First-principles data

crystal & symmetry & system & measured & functional & remark & result \\
\hline
Ga2Al2Te3S3 & Cm & - & - & r²SCAN+D3(BJ) & - & formation energy from the elements -0.72 eV per atom \\
HfMoSi & No. 46 & - & - & PBEsol+DMFT & - & largest persistent d-electron local moment in the paramagnet 0.119 μ_B; max. d-shell μ$_{inst}$ 1.762 μ_B; quasiparticle mass renormalization 1.089 \\
CaCrF$_{6}$ & No. 148 & - & - & HSE06 hybrid DFT & doubtful & calculated VBM–CBM gap 3.23 eV \\
Cu$_{3}$Al$_{5}$ & No. 38 & - & - & r2SCAN meta-GGA & - & near-Fermi-level density of states (DOS, window half-width ≈ 0.2 eV) 0.307 states/eV per atom \\
CuZn2GaTe4 & I-42m & +1.6% biaxial strain in the (100) plane & - & GLLB-SC & - & calculated minimum vertical band gap 1.181 eV \\
chromium diboride (CrB$_{2}$) & No. 194 & - & CrB2 (P6/mmm): band gap = 0 eV (a metal, no gap) & HISS & - & calculated VBM–CBM gap 0.00 eV \\
Hg$_{3}$SeTe$_{2}$ & No. 119 & -0.75% uniaxial strain along [100] & - & DFT (PBEsol) & - & cell volume per atom 32.5 Å³/atom \\
ordered Ga$_{0.8}$Al$_{0.2}$P$_{0.4}$Sb$_{0.6}$ & No. 8 & - & - & DFT (PBEsol) & - & directionally averaged hole effective mass (harmonic mean) 0.106 m₀ \\
CaMnSn & P4/nmm & - & - & r2SCAN meta-GGA & not the ground state; without LO-TO splitting & ω$_{max}$(Γ) 197 cm⁻¹ \\
Pd3PtAg2S6 & P-3m1 & - & - & HSE06 hybrid DFT & without LO-TO splitting & ω$_{max}$(Γ) 353 cm⁻¹ \\
RhAsSe & No. 198 & - & - & r2SCAN meta-GGA & - & Poisson's ratio (Voigt–Reuss–Hill average) 0.235; longitudinal wave velocity of the polycrystalline aggregate 5.759 km s⁻¹; transverse acoustic velocity v$_{T}$ in polycrystalline form 3.389 km s⁻¹; θ$_{D}$ from elastic constants 428.9 K \\
Ta$_{2}$Pd & No. 69 & - & - & r2SCAN meta-GGA & - & density ρ 15.48 g/cm^3; average nearest-neighbour interatomic distance 2.777 Å; lattice parameter a 3.652 Å; cell length b 4.290 Å; lattice parameter c 12.82 Å; d$_{min}$(Pd–any atom) 2.777 Å \\
AlB$_{2}$PAs$_{2}$ & No. 44 & +2.4% uniaxial strain along [010] & - & r2SCAN meta-GGA & - & energy difference ΔE with respect to the unstrained lattice 6.255 meV atom⁻¹; uniaxial stress (tension positive) 5.271 GPa \\
Fr$_{2}$K$_{3}$Cl$_{5}$ & No. 12 & - & - & DD-r²SCANH & - & calculated minimum vertical band gap 8.000 eV \\
ordered YClI$_{1.5}$Br$_{0.5}$ & No. 1 & - & - & HLE16 & doubtful & m$_{e}$* 2.83 m₀ \\
Pd$_{2}$PtAg & No. 123 & - & - & SevenNet-0 (machine-learned potential) & - & bulk modulus B 158 GPa \\
ordered Cd$_{0.75}$Hg$_{0.25}$BiAs & No. 156 & - & - & MACE-MPA-0 (machine-learned potential) & - & formation energy from the elements 0.06 eV per atom \\
CsKAuBi & No. 40 & - & - & DFT (PBEsol) & without LO-TO splitting & ω$_{max}$(Γ) 151 cm⁻¹ \\
ordered LiTlS$_{0.5}$Te$_{1.5}$ & No. 5 & -0.5% biaxial strain in the (001) plane & - & DFT (PBEsol) & without LO-TO splitting & ω$_{max}$(Γ) 396 cm⁻¹ \\
Be2Ge2PAs3 & C2 & - & - & r2SCAN meta-GGA & - & cell volume per atom 19.2 Å³/atom \\
K$_{2}$NbAsO$_{6}$ & No. 225 & - & - & DFT (PBEsol) & - & calculated minimum vertical band gap 1.764 eV \\
Cu$_{2}$In & No. 63 & at 4 GPa & - & HISS & - & cell volume per atom 14.5 Å³/atom \\
NbCo$_{2}$Cu & No. 225 & +1.5% biaxial strain in the (001) plane & - & AM05 & - & near-Fermi-level density of states (DOS, window half-width ≈ 0.2 eV) 0.382 states/eV per atom; average band velocity magnitude at E$_{F}$ 3.514 10⁵ m/s; energy difference ΔE with respect to the unstrained lattice 2.470 meV atom⁻¹; direction-averaged in-plane stress σ$_{ip}$ (positive for tension) 2.249 GPa \\
BaAl$_{2}$Se$_{2}$Te$_{2}$ & No. 66 & - & - & DD-RSH-CAM & - & calculated VBM–CBM gap 3.41 eV \\
Sc$_{2}$Ru$_{3}$Ir & No. 166 & - & - & mBEEF & doubtful: it includes the strain energy of another functional's geometry & formation energy from the elements -0.53 eV per atom \\
ordered Sc$_{0.4}$In$_{0.4}$Al$_{0.2}$N & No. 166 & - & - & MACE-MPA-0 (machine-learned potential) & - & lowest zone-centre optic mode frequency (negative when imaginary) 85.56 cm⁻¹ \\
Hf$_{3}$NiN & No. 63 & - & - & DFT (PBEsol) & - & cell volume per atom 15.2 Å³/atom \\
gamma-silicon nitride & No. 227 & +1.8% shear strain between [001] and [110] & unstrained Si3N4 (cubic spinel, Fd-3m): band gap = 4.8 eV (powder, soft X-ray absorption and emission spectroscopy) & DFT (PBEsol) & - & calculated minimum vertical band gap 3.103 eV \\
sodium tetraiodoaluminate (NaAlI$_{4}$) & No. 82 & - & - & DFT (PBEsol) & - & lowest zone-centre optic mode frequency (negative when imaginary) 18.29 cm⁻¹; one-third of the trace of the high-frequency dielectric tensor 3.199; long-wavelength refractive index n$_{∞}$ averaged over polarisation directions 1.789; birefringence n$_{∥}$ − n$_{⊥}$ relative to the optic axis 0.013 \\
Bi4Se2S & R-3m & - & - & GFN1-xTB (tight binding) & without LO-TO splitting & ω$_{max}$(Γ) 288 cm⁻¹ \\
NbCu2Al & P4mm & - & - & DFT-LDA & - & cell volume per atom 13.3 Å³/atom \\
ordered Mg$_{0.5}$Zn$_{0.5}$O & No. 123 & +0.5% uniaxial strain along [110] & Mg0.5Zn0.5O (alloy): band gap = 4.5 eV (film) & revTPSS & - & calculated VBM–CBM gap 1.59 eV \\